compound & space group & system & theory & remark & result & experiment \\
\hline
In4GaP5 & Cm & neutral Ga interstitial, 30-atom cell, from the pure elements & PET-OMat-S+D3(BJ) (machine-learned potential) & - & energy of formation 1.99 eV & - \\
ordered GaTe$_{0.5}$Se$_{0.5}$ & P$\bar{3}$m1 & two-dimensional structure, 2 ML & PBE+D3(BJ) & - & nearest-neighbor distance averaged over all atoms 2.513 Å; z$_{max}$ − z$_{min}$ of the atomic positions 12.94 Å; average layer-to-layer distance 7.918 Å & - \\
Bi$_{2}$In$_{2}$Ni$_{3}$ & C2/m & (001) facet, 15.7 Å thin film & r²SCAN+SOC & - & density of electronic states g(E) within roughly 0.2 eV on either side of the Fermi level 0.512 states/eV per atom & - \\
MoSSe & P$\bar{3}$m1 & Sb-on-Mo substitution ($\mathrm{Sb_{Mo}}$), biaxially strained by -3% in the ordered crystal's own (0001) plane, 1 out of 8 & PBE0 & doubtful: the k-mesh, or the interpolation on it, may be too coarse & calculated largest energy gap near the Fermi level 0.914 eV; calculated E$_{gap}$ (HOMO-LUMO) 0.914 eV; total spin magnetic moment of the cell 1 μB; maximum site-projected spin moment 0.176 μB & MoSSe (Janus 1H monolayer, P3m1): optical gap = 1.75 eV (monolayer, 77 K, photoluminescence) \\
ordered AlP$_{0.5}$As$_{0.5}$ & P3m1 & neutral As vacancy ($\mathrm{V_{As}}$), supercell size: 36 atoms, reference: pure elements & PBE+rVV10L & doubtful: it includes the strain energy of another functional's geometry & energy of formation 3.52 eV & - \\
ordered SnS$_{1.5}$Se$_{0.5}$ & Pm & two-dimensional structure, 2 ML & PBE+D3(BJ) & - & cleavage energy 0.34 J/m² & - \\
ordered GeS$_{0.2}$Se$_{0.4}$Te$_{0.4}$ & Cm & (010) facet, 6.0 Å thin film & optB88-vdW & doubtful: it includes the strain energy of another functional's geometry & surface energy 0.51 J/m² & - \\
Zr3TaC4 & Pm-3m & - & r²SCAN+D3(BJ)-ATM & - & Debye temperature from elastic constants 686.7 K & - \\
MoTaS$_{4}$ & - & P-on-S substitution ($\mathrm{P_{S}}$) (next to 1 Mo and 2 Ta) in a sheet, with 6.25% phosphorus & DFT (PBE) & doubtful & WF 5.93 eV & - \\
Y$_{2}$LaN$_{3}$ & P$\bar{3}$m1 & S-on-N substitution ($\mathrm{S_{N}}$) (next to 3 La and 3 Y), 1 out of 12 & DFT (PBEsol) & - & energy of substitution -0.64 eV & - \\
scheelite-type lead molybdate & - & neutral Pb vacancy ($\mathrm{V_{Pb}}$), supercell size: 24 atoms, reference: pure elements & DFT (PBEsol) & - & energy of formation 5.19 eV & - \\
ordered SrAl$_{0.75}$In$_{0.25}$Sn & P3m1 & - & PET-MAD-S 1.6 (machine-learned potential) & - & Hill shear modulus 25.77 GPa; Hill Young's modulus E$_{H}$ 63.50 GPa; maximum phonon frequency at Γ (simulation cell) 276.3 cm^-1; mixing energy relative to SrInSn and SrAlSn in the P63/mmc structure 6.589 meV/atom; VRH Poisson's ratio 0.232; longitudinal sound speed in the polycrystalline material 3.937 km/s & - \\
rutile-type iridium oxide & - & (100) facet, 9.0 Å thin film & DFT (PBE) & doubtful: it includes the strain energy of another functional's geometry & surface energy 1.96 J/m² & - \\
W6Mo & C2/m & (110) surface, 8.7 Å film & DFT (PBEsol) & - & nearest-neighbor distance averaged over all atoms 2.614 Å; film thickness measured between the outermost atomic centers 7.658 Å; smallest interatomic separation 2.522 Å & - \\
Bi$_{2}$AgIrLu$_{2}$ & R3m & Ru-on-Ir substitution ($\mathrm{Ru_{Ir}}$), 1 out of 4 & DFT (PBE) & - & density of electronic states g(E) within roughly 0.4 eV on either side of the Fermi level 0.222 states/eV per atom & - \\
CaTi4P6O24 & R-3 & neutral Ti interstitial, 35-atom cell, from the pure elements & DFT (PBE) & doubtful: it includes the strain energy of another functional's geometry & energy of formation -0.21 eV & - \\
ordered MgFeClI$_{2.5}$Br$_{0.5}$ & - & two-dimensional structure & LAK & - & maximum site-projected spin moment 3.549 μB & - \\
CaH2 & Fm-3m & (110) surface, 17.1 Å film & DFT-LDA & doubtful: it includes the strain energy of another functional's geometry & surface energy 0.73 J/m² & - \\
low-temperature lithium arsenate & - & - & PBE+D3(BJ) & doubtful: it includes the strain energy of another functional's geometry & E$_{f}$ -1.93 eV atom⁻¹ & formation enthalpy = -1702 kJ/mol (298 K, Barin's thermochemical tables) \\
Ti8C5 & R-3m & B substituting for C (site 3 of 3), 1 in 10 & r2SCAN meta-GGA & - & cell length a 6.145 Å; lattice constant c 14.99 Å; ⟨d⟩ from the doped site to its 6 NNs 2.220 Å; relative variation of the volume per atom 1.406 % & - \\
Ti2ZrTaGe4Si4 & C222 & - & LAK & doubtful: it includes the strain energy of another functional's geometry & mixing energy relative to TiTaGe$_{2}$Si$_{2}$ and TiZrGe$_{2}$Si$_{2}$ in the F222 structure -2.508 meV/atom & - \\
CoMg$_{3}$Si$_{2}$O$_{8}$ & Pmc2$_{1}$ & - & DFT (PBEsol) & - & volume per atom 10.3 Å³ per atom & - \\
FeSi-type manganese monosilicide & - & - & DFT (PBE) & - & volume per atom 11.5 Å³ per atom & volume = 11.82 Å³/atom (diffraction) \\
hafnium carbide (HfC) & P6$_{3}$/mmc & (0001) facet, 11.6 Å thin film & WC & - & E$_{vac}$ − E$_{VBM}$ 4.02 eV & - \\
HfPtS2Te2 & Pm & sheet, 2 layers & RPBE & doubtful & WF 4.43 eV & - \\
Mo$_{3}$TaS$_{6}$Te$_{2}$ & P$\bar{6}$m2 & - & PBE+D3(BJ) & - & density of electronic states g(E) within roughly 0.4 eV on either side of the Fermi level 0.231 states/eV per atom & - \\
Pb$_{3}$S$_{2}$Se & Immm & (001) facet, 6.3 Å thin film & DFT (PBEsol) & - & surface energy 0.67 J/m² & - \\
GaSc$_{2}$N$_{3}$ & Immm & (010) facet, 6.7 Å thin film & DFT (PBE) & - & surface energy 0.96 J/m² & - \\
WTaN$_{2}$ & P3m1 & (11$\bar{2}$0) facet, 4.5 Å thin film & DFT (PBE) & doubtful: the cells may differ in a second way, such as a distortion that only some of them made, so their differences needn't come from the stated change & density of electronic states g(E) within roughly 0.2 eV on either side of the Fermi level 0.341 states/eV per atom & - \\
CrAsBr & P3m1 & sheet, 4 layers & rev-vdW-DF2 & - & magnetic moment 0.68 μB/atom & - \\
ZrSn3S8 & P2/m & sheet, 1 layer & r²SCAN+rVV10 & - & E$_{vac}$ − E$_{VBM}$ 6.96 eV & - \\
Al3P2As & P1 & neutral Al interstitial, 24-atom cell, from the pure elements & DFT (PBE) & - & energy of formation 3.50 eV & - \\